Simulation summary

According to r2SCAN, 8H-carborundum [#186] (pressure: 6 GPa) (remark: without LO-TO splitting) has a highest optical phonon frequency at Γ of 991 cm⁻¹. In the lab, SiC (3-layer polytype, F-43m) at ambient pressure shows a highest zone-centre phonon of 795 cm⁻¹ (Raman).
According to r2SCAN, orthorhombic CHf₃ [#71] (constrained to the Ti₃C lattice) has an electronic density of states near the Fermi level (within about 0.2 eV) of 0.807 states/eV per atom and a mean Fermi velocity ⟨v_F⟩ of 3.254 10⁵ m/s.
According to WC, YPdZn4 [R3m] has a mean atomic volume of 16 A^3/atom.
At the GFN1-xTB (tight binding) level, rhombohedral bismuth(III) telluride (-3.6% uniaxial deformation along [11̄00], cell otherwise fixed) shows a lowest optical phonon frequency at Γ (imaginary shown as negative) of 46.22 cm⁻¹.
At the EAM (force field) level, TaWMo [Amm2] shows a mean atomic volume of 16 A^3/atom.
According to r2SCAN, orthorhombic Ca₄OS₃ [#31] has a lowest optical phonon frequency at Γ (imaginary shown as negative) of 44.20 cm⁻¹, an average electronic part of the relative permittivity of 3.664 and a directionally averaged long-wavelength refractive index of 1.914.
According to HSE06, orthorhombic B₂Ga₃P₅ [#44] has a computed bandgap of 1.5 eV.
At the rVV10 level, monoclinic titanium orthosilicate [#13] shows an electron band mass of 1.62 m0.
According to PBEsol, hexagonal C₂SiZr [#186] has a formation energy from the elements of 0.0 eV per atom.
At the r2SCAN+D4 level, monoclinic O₄SSb₄Se [#6] shows an electron band mass of 0.77 m0.
At the LDA level, graphite (C) [P63/mmc] (started as P63/mmc) shows a mean atomic volume of 9 A^3/atom. Experiment gives it a volume of 8.82 Å³/atom (diffraction).
At the EAM (force field) level, rhombohedral Al₃CoTi₂ [#166] (pressure: 8 GPa) (remark: doubtful: it relaxed to a cell whose proportions differ from the given one's by over 8%) shows a lowest optical phonon frequency at Γ (imaginary shown as negative) of 17.74 cm⁻¹.
According to HSE06, rhombohedral Mg₆O₇Zn [#166] has a computed lowest direct band-gap energy E_dir of 5.399 eV.
At the DD-RSH-CAM level, monoclinic ClGaS [#11] (constrained to the AlSCl lattice) shows a computed bandgap of 5.4 eV.
At the r2SCAN level, tetragonal MnNaSe₂ [#119] shows a magnetization M of 1.0 μB per atom.
At the HSE12s level, VNi [P21/m] (remark: without LO-TO splitting) shows a highest optical phonon frequency at Γ of 306 cm⁻¹.
According to r2SCAN, CaO2 [Pa-3] has a mean atomic volume of 13 A^3/atom.
At the r2SCAN level, IrPt2Cu [Pmmm] shows a formation energy from the elements of 0.0 eV per atom.
At the HSE06 level, orthorhombic LiNi₂P₂ [#69] shows a mean atomic volume of 13 A^3/atom. Experiment gives LiNi2P2 (I4/mmm) a volume of 13.04 Å³/atom (diffraction).
According to r2SCAN, monoclinic Al₂Ga₃N₄P [#8] (under biaxial strain of -2% in the (010) plane) has a mean atomic volume of 12 A^3/atom.
At the r2SCAN level, monoclinic Cd₂Rb₂S₄Sr [#12] shows a mean separation ⟨d⟩ between rubidium and its 14 closest neighbors of 3.804 Å.
At the GW (G₀W₀@HSE06) level, trigonal ordered Cd₀.₇₅Zn₀.₂₅S [#156] shows a computed bandgap of 2.6 eV.
According to AM05, tetragonal RuSi₃Sr [#107] has a computed bandgap of 0.0 eV.
According to HISS, orthorhombic Nb₅Ru [#65] has a mean atomic volume of 17 A^3/atom.